Simulation summary

[r2SCAN+rVV10] Mg2CdSeS2 in Cmc21: average volume per atom = 24.4 A^3/atom
[r²SCAN] Zn16AuZr2 in R3m, #160, (10-11) slab: E_surf = 1.27 J/m^2
[the study of a defect in HSE06 (with r2SCAN's lattice and size correction)] MgMoN2 in P63/mmc, interstitial Mo: donor level below the CBM (HSE06) = 0.43 eV, defect acceptor charge transition level (CTL) relative to E_V from the HSE06 hybrid functional = 1.03 eV, deepest defect transition level measured from the nearer of the VBM and CBM (HSE06) = 0.43 eV
[RPA on RPBE's orbitals, for r2SCAN+rVV10's lowest face] Heusler GaNbNi2: E_surf (RPA) = 2.20 J/m^2
[HSE] MgGa2GeN4 in I-42m: theoretical bandgap = 3.47 eV
[r²SCAN] Ni2Li2N in P4/mmm, #123: average volume per atom = 10.6 A^3/atom
[HSE] monoclinic MoO2 in P21/c: theoretical bandgap = 0.00 eV
[r²SCAN] BaMn2P2 in I4/mmm: average volume per atom = 21.3 A^3/atom; vs lab value: volume = 21.29 Å³/atom (diffraction)
[r²SCAN] Nb40BC28 in C2, #5, non-spin-polarized: density = 7.59 g/cm3, cohesion energy = 7.53 eV atom⁻¹, D(E_F) = 0.376 per eV per atom
[r2SCAN+D4] o-Zr3N4: density = 6.34 g/cm3, formation energy with respect to competing phases = -35 meV per atom; vs lab value: Zr3N4 (cubic (c-Zr3N4), I-43d): density = 7.15 g/cm³
[r2SCAN+rVV10] In2MgTe4 in I-4, #82: incompressibility = 28 GPa
[band alignment in G0W0 (on r2SCAN's bands)] Sr3BO3As in P63/mmc, #194, (11-24) slab: G0W0 ionization potential = 4.48 eV, E_vac − E_CBM (G_0W_0) = 1.03 eV
[r2SCAN+rVV10] TaTe4 in P4/ncc, #130, carbon in an interstitial position (C_i) (remark: with the framework broken): E_bind (single C interstitial) = -2.74 eV
[HSE] CrBi7Sb24S48 in P1, #1: theoretical bandgap = 1.43 eV
[r²SCAN] HoCsSiS4 in P212121, #19: density = 3.99 g/cm3, formation energy with respect to competing phases = -38 meV per atom; vs lab value: HoCsSiS4 (orthorhombic): density = 4.053 g/cm³ (X-ray density)
[RPBE] ZrGa2-type Al2Ti, (131) slab (remark: on (131), next to Al and Ti): activation barrier E_a for N2(ads) dissociation calculated with the RPBE functional = 0.60 eV, dissociative adsorption barrier of gas-phase N2 (RPBE) = 0.04 eV, final-state energy E_FS for N2 dissociation (adjacent fragments, RPBE) = -1.91 eV, E_TS for N2 dissociation in RPBE = 0.044 eV
[r²SCAN] Al4HfC4 in P-3m1, #164, hydrogen in an interstitial position (H_i): E_bind (single H interstitial) = -0.10 eV, effective volume of one added hydrogen atom = 1.5 Å³, net cell magnetic moment change ΔM for one added H atom = 0.00 μB
[r²SCAN] Sr3Ta4O12 in Im-3, neutral O vacancy, O-rich: formation energy E_f = 6.99 eV
[r²SCAN] Nd2Be2GeO7 in P-421m (remark: 4f levels left out): theoretical bandgap = 5.08 eV
[r²SCAN] Ga2Zr2Sc in P4/mbm, #127, (211) slab: E_surf = 1.73 J/m^2
[r2SCAN+rVV10] InAg4Mg3 in R-3m, #166, (11-20) slab: E_surf = 1.04 J/m^2
[HSE] orthorhombic perovskite TaCaO2N: theoretical bandgap = 1.85 eV; vs lab value: band gap = 2.4 eV (orthorhombic perovskite, powder, diffuse reflectance)
[the study of a defect in HSE06 (with r2SCAN's lattice and size correction)] ordered ZnGe0.5Si0.5N2 in P21, #4, tungsten at the germanium position (W_Ge): donor level below the CBM (HSE06) = 0.85 eV, deepest defect transition level measured from the nearer of the VBM and CBM (HSE06) = 1.91 eV
[r²SCAN] Mg3Au2Zn in Cmmm, (010) surface: workfunction = 3.89 eV